First-principles data

CdS in R3m, (11-20) face, 8.2 Å slab / HSE06 / valence band maximum below the vacuum level: 6.7 eV; vs experimental value: CdS (P63mc): ionisation energy = 7.26 eV (photoemission)